First-principles data

Calculations on In$_{3}$B$_{5}$N$_{5}$As$_{3}$ [P3m1, No. 156] with r2SCAN+rVV10 yield a ρ$_{calc}$ of 5.599 g cm⁻³, an average nearest-neighbor distance of 1.985 angstrom, a lattice parameter along the a axis of 2.930 angstrom, a cell parameter along the c axis of 27.65 angstrom and an average distance from the In site to its first coordination shell of 2.649 angstrom. Calculations on AuGa2Sb3As6 [P3m1] with DFT-LDA (remark: doubtful: it includes the strain energy of another functional's geometry) yield a ΔH$_{f}$ of 0.1 eV/atom. Calculations on ZnMgBa$_{2}$N [P4/mmm, No. 123] with HSE06 hybrid DFT yield a ΔH$_{f}$ of -0.2 eV/atom. With DSH, we obtain for Al4Te3Se3 [Cm] a computed lowest direct bandgap of 3.504 eV. With DFT-LDA, we obtain for Ga$_{2}$Ni$_{2}$Se$_{5}$ [P$\bar{3}$m1, No. 164] a computed electronic band gap of 0.0 eV. Calculations on GaAl$_{4}$P$_{5}$ [I$\bar{4}$, No. 82] with GGA-PBEsol yield a harmonic mean of the directional hole effective masses of 0.318 m_0, a G$_{Hill}$ of 47.02 GPa, an aggregate Young's modulus Y (VRH) of 119.4 GPa, an elastic stiffness constant C$_{11}$ of 139.5 GPa and an elastic stiffness constant C$_{12}$ of 54.78 GPa. With GW (G₀W₀@r2SCAN), we obtain for CsRbCdNiF6 [F-43m] (spins alternating (001) planes) a computed electronic band gap of 5.9 eV. With r2SCAN meta-GGA, we obtain for Ca3Hg2AsP3 [Cm] a lattice parameter along the a axis of 15.50 angstrom, a b-axis length of 4.289 angstrom, a cell parameter along the c axis of 6.682 angstrom, a ρ$_{calc}$ of 5.594 g cm⁻³, an average nearest-neighbor distance of 2.666 angstrom and a conventional unit-cell parameter β of 112.9 deg. With r2SCAN+rVV10, we obtain for SnCaO$_{2}$ [Pmmn, No. 59] an absorption edge at α = 10 μm⁻¹ of 0.920 eV, a R(589 nm) of 8.999 %, an index of refraction n for 589 nm light of 1.817, an optical constant k at λ = 589 nm of 0.226, an index of refraction n for 193 nm light of 1.774 and an optical constant k at λ = 193 nm of 1.303. Calculations on Bi$_{2}$GeO$_{5}$ [Cmc2$_{1}$, No. 36] ((100) biaxial strain, ε = +1%) with GGA-PBEsol yield a harmonic mean of the directional hole effective masses of 1.469 m_0, a strain energy of 0.752 meV atom⁻¹ and an average in-plane stress (tensile positive) of 1.088 GPa. With r2SCAN meta-GGA, we obtain for TiNi6Ge [P4/mmm] a volume of 11 A^3/atom. With PET-OMat-S (machine-learned potential), we obtain for MnCsOSe [P4/nmm, No. 129] (remark: not the ground state) a volume of 27 A^3/atom. With r2SCAN meta-GGA, we obtain for a two-dimensional crystal of platinic oxide a computed electronic band gap of 2.0 eV. With PBEsol+D3(BJ), we obtain for AgBGe$_{4}$N$_{4}$ [P$\bar{4}$3m, No. 215] a harmonic mean of the directional hole effective masses of 0.888 m_0. Calculations on MoNb [Pm$\bar{3}$m, No. 221] with PET-OMAD-S (machine-learned potential) yield a volume of 16 A^3/atom. With r2SCAN meta-GGA, we obtain for HfCu$_{4}$GeO$_{8}$ [C2/m, No. 12] a ρ$_{calc}$ of 6.934 g cm⁻³, an average nearest-neighbor distance of 1.951 angstrom, a lattice parameter along the a axis of 10.40 angstrom, a b-axis length of 5.917 angstrom, a cell parameter along the c axis of 6.048 angstrom and a conventional unit-cell parameter β of 125.4 deg. With GGA-PBEsol, we obtain for HoAs$_{2}$O$_{4}$Cl [P4/mmm, No. 123] a ρ$_{calc}$ of 6.335 g cm⁻³, an average nearest-neighbor distance of 2.199 angstrom, a lattice parameter along the a axis of 3.609 angstrom, a cell parameter along the c axis of 8.335 angstrom and a mean As-site bond distance (CN = 4) of 2.027 angstrom. With r2SCAN meta-GGA, we obtain for Fe3Ge [Pm-3m] (+3% biaxial strain in the (001) plane) a volume of 13 A^3/atom. When unstrained Fe3Ge (P63/mmc) is measured, the volume is 12.21 Å³/atom (diffraction). Calculations on Mn$_{4}$WHf [F$\bar{4}$3m, No. 216] (using the TiWMn$_{4}$ cell parameters) with WC yield an electronic DOS in a window of about ±0.2 eV centered on the Fermi energy of 1.523 states/eV per atom. Calculations on Cu$_{2}$N$_{2}$C$_{2}$SO [Pm, No. 6] with DSH yield a computed electronic band gap of 4.2 eV. Calculations on Ir$_{3}$TiY$_{2}$ [P4/mmm, No. 123] with r2SCAN meta-GGA yield an electronic DOS in a window of about ±0.2 eV centered on the Fermi energy of 0.453 states/eV per atom, a G$_{Hill}$ of 64.73 GPa, an aggregate Young's modulus Y (VRH) of 171.5 GPa, an elastic stiffness constant C$_{11}$ of 252.1 GPa, an elastic stiffness constant C$_{12}$ of 93.75 GPa and an elastic stiffness constant C$_{13}$ of 124.0 GPa. With HSE06 hybrid DFT, we obtain for delta-SnAu [P6$_{3}$/mmc, No. 194] (under uniaxial strain of +1.5% in the [0001] direction, other dimensions fixed) an electronic DOS in a window of about ±0.2 eV centered on the Fermi energy of 0.300 states/eV per atom and an average Fermi velocity of 12.96 10⁵ m/s. With optB88-vdW, we obtain for TiSi$_{3}$NbC$_{5}$ [P3m1, No. 156] an electronic DOS in a window of about ±0.2 eV centered on the Fermi energy of 0.314 states/eV per atom. With RPA@r2SCAN, we obtain for SnSi$_{5}$C$_{6}$ [P$\bar{4}$m2, No. 115] a ΔH$_{f}$ of -0.1 eV/atom.